Simulation summary

CaCu4P2 in R-3m (+1% biaxial strain in the (0001) plane, other dimensions held) was studied in PBEsol (remark: without LO-TO splitting), where its highest-frequency Γ mode without LO–TO splitting equals 291 1/cm. Within SevenNet-0 (machine-learned potential), SrO in P42/mnm (on the lattice of BaO) is found to have a lowest zone-center optical phonon frequency (negative if imaginary) of 57.77 1/cm. AsNbO4 in I41/a was studied in r²SCAN+rVV10, where its effective mass of electrons equals 0.74 mₑ. B19 PtV in Pmma (+0.8% strain applied along the [010] axis) was studied in MACE-MPA-0 (machine-learned potential), where its cell volume per atom equals 14.4 Å³ per atom. In experiments on unstrained PtV (P4/mmm), the volume is 14.08 Å³/atom (diffraction).